{"formula": "Ti₂OsIr₅B", "sg": "P4/nmm", "xc": "DFT-PBE", "ρ [g/cm^3]": 16.68, "signed distance to the hull of all other phases (positive above) [meV atom⁻¹]": 23, "cohesive energy (E_coh) [eV per atom]": 7.52, "DOS(E_F) [per eV per atom]": 0.30}
{"formula": "Nb₄SnB₄S", "sg": "P6̄m2", "xc": "DFT-PBE", "heat of formation [eV per atom]": -0.70}
{"formula": "EuMoCN", "sg": "R3m", "xc": "DFT-PBE", "heat of formation [eV per atom]": -0.30}
{"formula": "LuNi₂O₄", "sg": "I4₁/a", "xc": "DFT (r2SCAN)", "ρ [g/cm^3]": 8.33, "signed distance to the hull of all other phases (positive above) [meV atom⁻¹]": 15, "cohesive energy (E_coh) [eV per atom]": 5.67, "DOS(E_F) [per eV per atom]": 0.11}
{"formula": "Zr₁₃Co₁₄Sn₇Te₆", "sg": "R3", "xc": "DFT (r2SCAN)", "ρ [g/cm^3]": 8.16, "signed distance to the hull of all other phases (positive above) [meV atom⁻¹]": -13, "cohesive energy (E_coh) [eV per atom]": 5.02}
{"formula": "TiNbCSe", "sg": "P6₃mc", "case": "spin-unpolarized", "xc": "DFT-PBE", "mean atomic volume [Å^3/atom]": 14.1}
{"formula": "RbNaHg₂Cl₆", "sg": "Pmn2₁", "xc": "hybrid DFT (HSE06)", "calculated minimum direct band gap [eV]": 3.69}
{"formula": "Rb₂TlSb₃", "sg": "R3m", "xc": "hybrid DFT (HSE06)", "calculated band gap [eV]": 0.86}
{"formula": "AgBiSn₂Se₄", "sg": "Cmmm", "xc": "r2SCAN+rVV10", "ρ [g/cm^3]": 7.06, "signed distance to the hull of all other phases (positive above) [meV atom⁻¹]": 34, "cohesive energy (E_coh) [eV per atom]": 3.30, "DOS(E_F) [per eV per atom]": 0.08}
{"formula": "SiAsH", "sg": "R3̄", "xc": "DFT (r2SCAN)", "mean atomic volume [Å^3/atom]": 18.0}
{"formula": "Fe₂NiGa inverse Heusler alloy", "lab value": "saturation moment per atom = 1.222 μB (inverse Heusler, Hg2CuTi type, SQUID magnetometry)", "xc": "DFT (r2SCAN)", "magnetic moment [μB/atom]": 1.33}
{"formula": "LiTaN2", "sg": "P-3m1", "xc": "PET-OMat, harmonic (on a structure that the potential relaxed and DFT didn't)", "lowest zone-center optical phonon frequency (MLIP, imaginary shown as negative) [cm-1]": -221, "highest Γ-point phonon frequency without LO-TO splitting (machine-learning potential) [cm-1]": 837, "lowest phonon frequency at cell-doubling wavevectors from a machine-learning potential (negative if imaginary) [cm-1]": -219, "frequency of the most unstable phonon mode with a machine-learned interatomic potential (negative, or 0 if all modes are stable) [cm-1]": -221, "MLIP maximum phonon frequency [cm-1]": 838}
{"formula": "Li₂CoS₂", "sg": "Cm", "xc": "DFT (r2SCAN)", "mean atomic volume [Å^3/atom]": 17.3}
{"formula": "CoRh", "sg": "P63/mmc", "xc": "DFT-PBEsol", "ρ [g/cm^3]": 10.99, "DOS(E_F) [per eV per atom]": 1.24}
{"formula": "NiCuAl", "sg": "P3̄m1", "xc": "DFT (r2SCAN)", "heat of formation [eV per atom]": -0.38}
{"formula": "LuAgZnTe₃", "sg": "R3m", "xc": "r2SCAN+rVV10", "magnetic moment [μB/atom]": 0.00}
{"formula": "LiLuS₂", "sg": "R3̄m", "xc": "DFT-PBE", "magnetic moment [μB/atom]": 0.00}
{"formula": "PdBr2", "sg": "P21/c", "xc": "hybrid DFT (HSE06)", "calculated minimum direct band gap [eV]": 1.92}
{"formula": "CaY₂ThTe₆", "sg": "Pmc2₁", "xc": "r2SCAN+rVV10", "heat of formation [eV per atom]": -1.62}
{"formula": "KMnN₂", "sg": "Pnma", "xc": "DFT (r2SCAN)", "maximum on-site magnetic moment [Bohr magnetons]": 0.92, "spontaneous magnetization [T]": 0.00, "abs(P(E_F)) [%]": 0.0, "energy of the lowest non-ferromagnetic order relative to the ferromagnetic state [meV per magnetic atom]": -20}
{"formula": "Ca2CuO3", "sg": "Pmmm", "case": "u: 10.3, double counting: following, kelvin: 600", "xc": "PBEsol+DMFT at 600 K with U = 10.3 eV, paramagnetic", "largest dynamically screened local magnetic moment along a single axis in the paramagnetic phase (DMFT) [Bohr magnetons]": 0.8, "largest unscreened (instantaneous) local moment along one axis within DMFT [Bohr magnetons]": 0.91}
{"formula": "Zr₃Te₂S₂Cl₄", "sg": "P2", "xc": "r2SCAN with spin-orbit coupling", "VBM spin splitting (r2SCAN) [meV]": 19, "r2SCAN-calculated Rashba SOC parameter α of the VB edge [eV Å]": 0.14, "fraction of the valence-band-edge spin texture along a single axis (r2SCAN) [%]": 100, "overall weight of one spin axis in the VB-edge spin texture with the r2SCAN meta-GGA [%]": 100, "r2SCAN spin splitting at the conduction band minimum [meV]": 7}
{"formula": "LuAgCu₄S₄", "sg": "Pc", "xc": "hybrid DFT (HSE06)", "heat of formation [eV per atom]": -0.73}
{"formula": "Li2MgTi3O8", "sg": "R-3m", "xc": "hybrid DFT (HSE06)", "calculated minimum direct band gap [eV]": 4.13}
{"formula": "CrTaF₇", "sg": "C2/c", "xc": "r2SCAN+U", "maximum on-site magnetic moment [Bohr magnetons]": 3.07, "spontaneous magnetization [T]": 0.00, "energy of the lowest non-ferromagnetic order relative to the ferromagnetic state [meV per magnetic atom]": -5}
{"formula": "Ca₃Sb₂", "sg": "P3̄m1", "xc": "r2SCAN+rVV10", "magnetic moment [μB/atom]": 0.00}
{"formula": "Ba₈SiAs₄Te₄", "sg": "F4̄3m", "xc": "r2SCAN+rVV10", "magnetic moment [μB/atom]": 0.00}
{"formula": "Sr₂FeTcO₆", "sg": "C2/m", "xc": "DFT (r2SCAN)", "mean atomic volume [Å^3/atom]": 12.1}
{"formula": "AlHTe", "sg": "P3m1", "xc": "hybrid DFT (HSE06)", "heat of formation [eV per atom]": -0.31}
{"formula": "Fe₄I₂Cl₁₃", "sg": "P1̄", "xc": "r2SCAN+rVV10", "maximum on-site magnetic moment [Bohr magnetons]": 3.95, "spontaneous magnetization [T]": 0.00, "abs(P(E_F)) [%]": 0.0, "energy of the lowest non-ferromagnetic order relative to the ferromagnetic state [meV per magnetic atom]": -3}
{"formula": "anti-NiAs-type NbN", "lab value": "NbN (δ, cubic, Fm-3m): band gap = 0 eV (a metal, no gap)", "xc": "hybrid DFT (HSE06)", "calculated band gap [eV]": 0.00}
{"formula": "LaCuZn", "sg": "P6₃/mmc", "case": "spin-unpolarized", "xc": "DFT (r2SCAN)", "heat of formation [eV per atom]": -0.28}